{"formula": "V5Ge3", "sg": "P63/mcm", "xc": "r2SCAN+rVV10", "remark": "the magnetic order is undecided", "maximum atomic magnetic moment μ_max [μ_B]": 1.41, "net magnetization [T]": 0.16, "absolute spin polarisation at the Fermi level [%]": 18}
{"formula": "pyrophyllite dehydroxylate (Al2Si4O11)", "xc": "HSE06", "theoretical smallest direct gap [eV]": 6.13}
{"formula": "Fe3Pd8", "sg": "C2/m", "xc": "Meep, on r2SCAN", "image contrast of the mask's dense lines [%]": 94.3, "reticle-induced offset in best focus between two pitches [nm]": 14.1}
{"formula": "Ca5P8", "sg": "C2/m", "xc": "r²SCAN", "compression modulus [GPa]": 56}
{"formula": "HfMn3", "sg": "P3m1", "case": "(10-12)-oriented surface", "xc": "r²SCAN", "surface energy per unit area [J/m2]": 2.1}
{"formula": "La6MnSn2S14", "sg": "P3", "xc": "r²SCAN", "phonon mean-free-path at a normalised accumulated thermal conductivity of 0.5 at 300 K (Peierls–Boltzmann equation, r²SCAN) [nm]": 49.2, "four-phonon scattering fraction for heat-carrying modes at 300 K from the Boltzmann transport equation with r2SCAN [%]": 5.2}
{"formula": "Co4Ni3", "sg": "R-3m", "xc": "r2SCAN+rVV10, from the optical spectrum", "ωp,intra [eV]": 7.15}
{"formula": "Mg2Zr5O12", "sg": "P-1", "xc": "r2SCAN+rVV10", "maximum M2 (longitudinal acoustic mode) [10⁻¹⁵ s³/kg]": 0.30, "highest value of the Brillouin figure n⁷p²/(ρv) [10⁻⁹ m² s/kg]": 45.2, "pressure dependence of the mean index of refraction d⟨n⟩/dP [10⁻³ per GPa]": 0.17, "max. stress optical coefficient (SOC) [per TPa]": 6.05}
{"formula": "La7Se8", "sg": "Fm-3m", "xc": "phonons alone in r2SCAN, at 300 K", "electron MFP at 300 K from r²SCAN [nm]": 6.3}
{"formula": "LaRh3B2", "sg": "P6/mmm", "xc": "r²SCAN", "theoretical band-gap energy [eV]": 0.0, "experimental value": "band gap = 0 eV (a metal, no gap)"}
{"formula": "Zn3Al2Te6", "sg": "C2", "case": "(21-1)-oriented surface", "xc": "r2SCAN+rVV10", "surface energy per unit area [J/m2]": 0.5}
{"formula": "zircon-type ScVO4", "xc": "HSE06", "cell volume per atom [Å³ per atom]": 12, "experimental value": "volume = 11.79 Å³/atom (296 K, diffraction)"}
{"formula": "PrPd2Au4", "sg": "I4/mmm", "xc": "r²SCAN", "compression modulus [GPa]": 135}
{"formula": "Hf5N2", "sg": "C2/c", "xc": "r2SCAN, from the Fermi surface", "mean free-carrier plasma frequency ωpl [eV]": 2.22}
{"formula": "CsPd2Sb", "sg": "Pmmn", "xc": "r²SCAN", "ΔHf [eV per atom]": -0.5}
{"formula": "Ba3TaO6", "sg": "C2/m", "xc": "r2SCAN, with independent particles", "film extinction coefficient at 365 nm": 0.01, "thin-film refractive index (n) at λ = 365 nm": 2.01}
{"formula": "SiO2", "sg": "I-42d", "xc": "Kwant, on bands from HSE06 with spin-orbit coupling", "remark": "or less", "peak forward tunneling current density [log₁₀ of A/cm²]": -6, "tunnelling current at a reverse bias of 0.3 V [log₁₀ of A/cm²]": -6}
{"formula": "LuZnGaO4", "sg": "P21/m", "xc": "r²SCAN", "ρ_calc [g/cm³]": 7.46, "energy of cohesion [eV per atom]": 5.44}
{"formula": "CuNbO3F", "sg": "P-1", "case": "temperature: 300, mass of: Cu, mass: 200.0", "xc": "Boltzmann equation in the hybrid HSE06, with Cu's mass set to 200", "average phonon linewidth-to-frequency ratio at 300 K from the HSE06 Boltzmann transport equation with the mass of one element altered [%]": 2.04, "κC/(κP + κC) at T = 300 K (phonon BTE, HSE06, mass substitution on one element) [%]": 4.73, "four-phonon scattering fraction for heat-carrying phonons at 300 K (BTE, HSE06, one element's mass changed) [%]": 10.2, "MFP above which phonons carry half of the heat at 300 K (HSE06 Boltzmann transport, mass of one element altered) [nm]": 33.4}
{"formula": "BaMo3O10", "sg": "P21/c", "case": "(10-1)-oriented surface", "xc": "r²SCAN", "surface energy per unit area [J/m2]": 0.3}
{"formula": "Er2ZnGe3", "sg": "Pnma", "xc": "r²SCAN", "ρ_calc [g/cm³]": 8.43, "energy above the convex hull of competing phases [meV/atom]": 2, "D(EF) [per eV per atom]": 0.17}
{"formula": "B1 SrO", "xc": "r²SCAN", "lattice thermal conductivity along the a axis at 300 K from the Boltzmann transport equation with r2SCAN [W/(m·K)]": 13.31, "lattice contribution to the thermal conductivity along b at 300 K (Boltzmann transport, r2SCAN meta-GGA) [W/(m·K)]": 13.31, "c-axis lattice thermal conductivity at 300 K from the Boltzmann transport equation with r2SCAN [W/(m·K)]": 13.31, "phonon mean-free-path at a normalised accumulated thermal conductivity of 0.5 at 300 K (Peierls–Boltzmann equation, r²SCAN) [nm]": 99.1, "average lattice thermal conductivity κL at 300 K without isotope scattering (Boltzmann transport equation, r2SCAN) [W/(m·K)]": 13.35, "four-phonon scattering fraction for heat-carrying modes at 300 K from the Boltzmann transport equation with r2SCAN [%]": 12.3, "experimental value": "thermal conductivity = 11 W/(m K) (rocksalt, 270 K), thermal conductivity = 10 W/(m K) (ceramic, 298 K)"}
{"formula": "In2AlAs3", "sg": "I-4m2", "case": "(110)-oriented surface", "xc": "r²SCAN", "surface energy per unit area [J/m2]": 0.8}
{"formula": "Y5Ge4", "sg": "Cmce", "xc": "r²SCAN", "ρ_calc [g/cm³]": 5.57, "energy above the convex hull of competing phases [meV/atom]": 10, "energy of cohesion [eV per atom]": 5.01, "D(EF) [per eV per atom]": 0.43}